CoCl2 (R-3m): calculated and measured properties

Formation energy: calculated: PBE -0.614 eV/atom | measured: -325.5 kJ/mol, or -1.125 eV/atom (formation enthalpy, CdCl2 type); -77.8 kcal/mol, or -1.12 eV/atom (formation enthalpy, 298 K)
Volume: calculated: PBE 24.28 Å³/atom | measured: 21.09 Å³/atom (diffraction)
Band gap: calculated: PBE 0.39 eV | measured: 3.35 eV (optical gap, single crystal, charge-transfer absorption edge)
Density: calculated: PBE 2.96 g/cm³ | measured: 3.367 g/cm³ (298 K); 3.356 g/cm³ (CdCl2 type); 3.36 g/cm³ (hexagonal, 298 K); 3.35 g/cm³ (298 K)
Cohesive energy: calculated: PBE 3.24 eV/atom | measured: 3.42 eV per atom (heats of formation); 3.47 eV per atom